Simulation summary

| Formula | Space group | System | experiment | Theory | Remark | Result |
|---|---|---|---|---|---|---|
| BFe$_2$Sb | P2$_1$, monoclinic | (001) biaxial strain, ε = +1.5% | - | DFT (r2SCAN) | - | total magnetic moment per atom 1.03 μB/atom |
| Al$_3$GaIn$_2$N$_6$ | Cm, monoclinic | uniaxial [010] strain of +0.8% | - | MACE-MPA-0 (machine-learned potential) | - | average volume per atom 12.5 Å^3/atom |
| Mg2SnGeO6 | R3 | +2% uniaxial strain along [11-20] | - | revPBE+D3 | doubtful | harmonic mean of the directional hole effective masses 1.957 m0 |
| AsNaTe$_2$ | P4/mbm, tetragonal | - | - | DFT (r2SCAN) | - | average volume per atom 28.9 Å^3/atom |
| ordered Cd$_{0.8}$Zn$_{0.2}$Se | Imm2, orthorhombic | - | - | Stillinger-Weber (force field) | without LO-TO splitting | ω$_{max}$(Γ) 307 1/cm |
| rhodochrosite (MnCO3) | R-3c | -1.5% biaxial strain in the (10-10) plane, other dimensions held | - | LDA+U | - | calculated minimum direct band gap 3.591 eV |
| cubic Cs$_3$Sb | Fm$\bar{3}$m, cubic | under 2 GPa pressure | - | DFT (PBEsol) | - | harmonic mean of the directional hole effective masses 0.537 m0 |
| Sc3InAl2N6 | Cm | +1.5% biaxial strain in the (001) plane | - | r2SCAN+D3(BJ) | - | m$_e$* 0.51 m0 |
| ordered In$_{0.5}$Ga$_{0.5}$Se | R3m, rhombohedral | - | - | PBE+D3(BJ) | - | compression modulus 29 GPa |
| eta2-AlCu | - | uniaxial [001] strain of +2.4% | unstrained AlCu (C2/m): volume = 14.03 Å³/atom (diffraction) | PET-MAD-S 1.6 (machine-learned potential) | - | average volume per atom 13.9 Å^3/atom |
| Al$_3$AsP$_2$ | P3m1, trigonal | - | - | GW (G₀W₀@LDA) | - | calculated energy gap 1.84 eV |
| O$_{15}$Pb$_5$SnV$_4$ | Cm, monoclinic | - | - | PBE+U | - | average volume per atom 14.8 Å^3/atom |
| ordered Sn$_{0.25}$Si$_{0.25}$Ge$_{0.5}$ | Fmm2, orthorhombic | (001) biaxial strain, ε = +1% | - | PET-OMAD-S (machine-learned potential) | - | strain energy 1.682 meV/atom; avg. in-plane stress (+ = tension) 1.006 GPa |
| CGeHfSn | P3m1, trigonal | - | - | DFT (PBEsol) | - | ΔE$_f$ 0.43 eV atom⁻¹ |
| Al2B4N5P | Cm | - | - | DFT (LDA) | - | average volume per atom 11.5 Å^3/atom |
| BrClLi$_6$O$_2$ | P4/mmm, tetragonal | (001) biaxial strain, ε = +1% | - | DFT (LDA) | - | average volume per atom 11.3 Å^3/atom |